{"formula": "Ni2Si5", "sg": "P4/mmm, #123", "xc": "MACE-MPA-0 (machine-learned potential)", "V/N [Å3/atom]": 13.6}
{"formula": "AlGaIn2O6", "sg": "P-6m2, #187", "xc": "DFT (PBE)", "V/N [Å3/atom]": 11.8}
{"formula": "CdAs2O6", "sg": "P-31m", "case": "+1% biaxial strain in the (0001) plane", "xc": "DFT (PBEsol)", "V/N [Å3/atom]": 11.3, "measured": "unstrained CdAs2O6 (P-31m): volume 10.91 Å³/atom (293 K, diffraction)"}
{"formula": "MgTe4Zn3", "sg": "I-42m, #121", "xc": "PET-MAD-S 1.6 (machine-learned potential)", "V/N [Å3/atom]": 29.7}
{"formula": "Al2Ga3InP6", "sg": "R3, #146", "case": "uniaxial [1-100] strain of +0.5%", "xc": "PET-MAD-S 1.6+D3(BJ) (machine-learned potential)", "V/N [Å3/atom]": 21.0}
{"formula": "AlGa5N6", "sg": "P31m", "xc": "PET-MAD-S 1.6 (machine-learned potential)", "V/N [Å3/atom]": 11.2}
{"formula": "AlO6Pb2Ta", "sg": "Amm2, #38", "xc": "SevenNet-l3i5 (machine-learned potential)", "V/N [Å3/atom]": 12.6}
{"formula": "K3S12W4", "sg": "Im-3m, #229", "case": "at 8 GPa", "xc": "DFT (PBEsol)", "V/N [Å3/atom]": 20.3}
{"formula": "Cd3HgS2Se2", "sg": "P3m1, #156", "case": "(0001) in-plane biaxial strain of +2%", "xc": "SevenNet-l3i5+D3(BJ) (machine-learned potential)", "V/N [Å3/atom]": 27.7}
{"formula": "Ge3Pb", "sg": "P3m1, #156", "xc": "DFT (PBEsol)", "V/N [Å3/atom]": 27.0}
{"formula": "Co2Si6Zr", "sg": "P-3m1, #164", "case": "(11-20) in-plane biaxial strain of -1%", "xc": "DFT (PBEsol)", "V/N [Å3/atom]": 14.3}
{"formula": "MoTaW2", "sg": "P2/m, #10", "xc": "SevenNet-0 (machine-learned potential)", "V/N [Å3/atom]": 16.6}
{"formula": "La3Ti2N3O4", "sg": "I-4m2", "case": "at 12 GPa", "xc": "PET-OMat-S (machine-learned potential)", "V/N [Å3/atom]": 12.7}
{"formula": "2H-CuGaO2", "sg": "P6_3/mmc, #194", "xc": "CHGNet 0.3.0 (machine-learned potential)", "V/N [Å3/atom]": 11.4, "measured": "CuGaO2 (R-3m): volume 11.32 Å³/atom (diffraction)"}
{"formula": "P", "sg": "Cmce, #64", "case": "at 1 GPa", "xc": "PBE+D3(BJ)", "V/N [Å3/atom]": 17.0, "measured": "P (Cmce) at ambient pressure: volume 19.03 Å³/atom (293 K, diffraction)"}
{"formula": "Fe7Ru", "sg": "P-6m2, #187", "case": "at 8 GPa", "xc": "DFT (PBEsol)", "remark": "doubtful", "V/N [Å3/atom]": 10.1}